Computed values

Crystal, Space group, Case, experiment, Theory, Remark, Result
SnSb (tin antimonide), "P4/mmm, no. 123", -, -, DFT (PBE), -, wavenumber of the lowest-lying optical phonon at the Brillouin zone centre (negative if imaginary) 21.37 cm⁻¹
cubic SrSnO3, Pm-3m, -, "SrSnO3 (Pnma): band gap = 3.9 eV (powder, 295 K, UV-Vis-NIR reflectance)", GW (G₀W₀@PBE), -, theoretical energy gap 3.0 eV
Fe2PtPd, P4/mmm, spins ferromagnetic, -, DFT (PBE), -, E_form -0.1 eV atom⁻¹
GaAlSe3, Cm, -, -, DFT (PBE), -, effective mass of electrons 0.19 mₑ
GaAl3P3As, Cm, +1% biaxial strain in the (001) plane, -, DFT (PBEsol), -, effective mass of electrons 0.37 mₑ
gamma-trilithium arsenate, -, "+1.5% biaxial strain in the (001) plane, other dimensions held", -, DFT (PBE), -, mean nearest-neighbour (NN) spacing 1.825 Å; smallest first-neighbour distance of arsenic 1.724 Å; longest As–X distance (X = first-shell neighbor) 1.733 Å
marcasite-type iron diselenide, -, +1% biaxial strain in the (010) plane, "unstrained FeSe2 (orthorhombic, Pnnm): band gap = 1.0 eV", B3LYP, -, theoretical energy gap 1.9 eV
Na3LiNb4O12, C2, +0.75% biaxial strain in the (001) plane, -, DFT (PBEsol), -, effective mass of electrons 3.72 mₑ
Ti (titanium), "Im-3m, no. 229", -, -, rSCAN, doubtful: the cell is unstable against strain in DFT, elastic stiffness coefficient c11 88.07 GPa; elastic stiffness coefficient c12 116.2 GPa; elastic stiffness coefficient c44 41.65 GPa
CeFeRuP2, I-4m2, -, -, PET-OMat-S (machine-learned potential), -, wavenumber of the lowest-lying optical phonon at the Brillouin zone centre (negative if imaginary) 125.5 cm⁻¹
B2 MgAu, -, -, volume = 17.31 Å³/atom (diffraction), DFT (LDA), -, mean atomic volume 17 A^3/atom
ordered CdS0.5Te0.5, "P63mc, no. 186", -, -, DFT (PBEsol), without LO-TO splitting, highest Γ-point phonon frequency 277 cm⁻¹